(110)-oriented WFe$_{2}$Al surface (space group Fm$\bar{3}$m), 6.2 Å thick | GGA-PBE (remark: not the ground state) | mean distance to the nearest neighbour: 2.469 Å | distance between the film's outermost nuclei: 4.518 Å | shortest distance between two atoms: 2.436 Å
ordered W$_{0.5}$Mo$_{0.5}$Si$_{2}$ (space group P2$_{1}$/m) | r²SCAN | density of states within about 0.4 eV of the Fermi level: 0.101 states/eV per atom
(11$\bar{2}$0)-oriented Al$_{2}$GaAs$_{3}$ surface (space group P3m1), 6.0 Å thick | PBE0@PBE | ionization energy: 5.99 eV
TiNbCuAl$_{5}$ (space group P4/mmm), substitutional Zr impurity at the Nb site ($\mathrm{Zr_{Nb}}$), substituted fraction x = 1/4 | GGA-PBEsol | substitution energy: -0.13 eV
ZrSnSe3S, sheet | PET-MAD-S 1.6 (machine-learned potential) | formation energy: -0.98 eV per atom
ZrPt, film with its surfaces parallel to the (001) planes, roughly 8 Å in thickness, outermost Pt sites occupied by Ni | LDA | calculated band gap: 0.00 eV
SnSi5 (space group I-4m2), (100) surface, 7.9 Å film, hydrogen-capped | HSE06@PBE | ionization energy: 4.83 eV
TaAsO$_{5}$ (space group P4/nmm) | r²SCAN (remark: doubtful) | hole mass (harmonic mean over directions): 2.872 m_e
(110)-oriented fct CoPt surface, 9.4 Å thick | GGA-PBE | density of states within about 0.2 eV of the Fermi level: 1.396 states/eV per atom | largest spin moment on one atom: 2.063 μB
HfWO$_{4}$ (space group Cmmm) | GGA-PBEsol | lattice constant a: 6.770 Å | lattice constant b: 6.946 Å | lattice constant c: 3.019 Å | density: 9.975 g/cm³ | mean distance to the nearest neighbour: 2.025 Å | shortest distance between two atoms: 1.997 Å
(001)-oriented SrCuO$_{2}$ surface (space group Cmcm), 6.0 Å thick | WC (remark: doubtful: it includes the strain energy of another functional's geometry) | surface energy: 1.19 J/m²
(100)-oriented Nb$_{2}$CN surface (space group Imm2), 7.5 Å thick | GGA-PBE | density of states within about 0.2 eV of the Fermi level: 0.720 states/eV per atom
gallium arsenide (GaAs), film with its surfaces parallel to the (110) planes, roughly 8 Å in thickness, outermost As sites occupied by N | GGA-PBE | electron affinity: 4.90 eV
WMoSeTe$_{3}$ (space group P3m1), substitutional Bi impurity at the W site ($\mathrm{Bi_{W}}$), substituted fraction x = 1/4 | LAK | calculated gap between filled and empty levels: 0.000 eV
ordered Na$_{1.75}$Li$_{0.25}$Se (space group P$\bar{4}$3m) | GGA-PBE | transverse speed of sound in a polycrystal: 2.319 km/s | elastic Debye temperature: 259.9 K
ZrAlB$_{4}$ (space group Pmmm), biaxial ε$_{∥}$ = +1% in (001) ∥ {10-10}_hex of the parent lattice | GGA-PBEsol | density of states within about 0.4 eV of the Fermi level: 0.178 states/eV per atom
ordered Hf$_{0.25}$Zr$_{0.75}$Se$_{2}$ (space group P$\bar{3}$m1), two-dimensional (2D) nanosheet, 3-layer slab | PBE+D3(BJ) | cleavage energy: 0.47 J/m²
ordered Hf$_{0.5}$Ti$_{0.5}$O$_{2}$ (space group P2$_{1}$) | GGA-PBEsol | shortest distance between two atoms: 1.833 Å
L12 Pd$_{3}$Au | GGA-PBE | density of states within about 0.2 eV of the Fermi level: 1.271 states/eV per atom
TaTiCN (space group P4/mmm) | AM05 | density of states within about 0.4 eV of the Fermi level: 0.354 states/eV per atom
(100)-oriented In$_{3}$PAsSb surface (space group Imm2), 8.7 Å thick | LDA | electron affinity: 4.35 eV
(001)-oriented IrCoSi$_{2}$ surface (space group P2$_{1}$), 9.2 Å thick | GGA-PBE | work function: 4.66 eV
(001)-oriented OsSbS surface (space group P2$_{1}$/c), 11.6 Å thick | GGA-PBEsol | mean distance to the nearest neighbour: 2.378 Å | distance between the film's outermost nuclei: 9.838 Å | shortest distance between two atoms: 2.241 Å
Co, (111) film, about 10 Å thick, with Fe for the outermost Co | GGA-PBEsol | density of states at the Fermi level: 1.527 states/eV per atom | spin polarisation near the Fermi level: -65.32 % | largest spin moment on one atom: 2.303 μB
ordered Si$_{1.5}$Ge$_{0.5}$C (space group I$\bar{4}$m2) | GGA-PBEsol | lowest optical phonon at the zone centre (negative if imaginary): 112.4 cm⁻¹
In4TeSeS2 (space group Cm), isolated sheet, 1L | PBE0@PBE (remark: doubtful) | ionization energy: 6.67 eV
(11$\bar{2}$0)-oriented wurtzite cadmium telluride surface, 11.5 Å thick | HSE06@PBE | calculated band gap: 2.21 eV; vs expt.: CdTe (P63mc): band gap 1.47 eV (film, UV-Vis absorption)
(010)-oriented Al$_{2}$B$_{3}$P$_{5}$ surface (space group Cm), 3.4 Å thick | HSE06@PBE | calculated smallest direct gap: 2.437 eV
(11$\bar{2}$0)-oriented Pb$_{4}$SnS$_{2}$Te$_{3}$ surface (space group R$\bar{3}$m), 4.4 Å thick | MACE-MPA-0 (machine-learned potential) | surface energy: 0.11 J/m²
cubic lithium zinc antimonide | PBEsol+D3(BJ) | electron effective mass: 0.29 electron masses
ZrTa3C4 (space group P21/m) | MACE-MPA-0 (machine-learned potential) (remark: without LO-TO splitting) | highest zone-center phonon: 651 cm⁻¹
WTiS2Te2 (space group P-6m2), Sb substituting for Te, 1 in 8 | vdW-DF-C09 | density of states within about 0.4 eV of the Fermi level: 0.456 states/eV per atom | spin polarisation near the Fermi level: 2.74 % | net spin moment of the cell: 0.622 μB | largest spin moment on one atom: 0.133 μB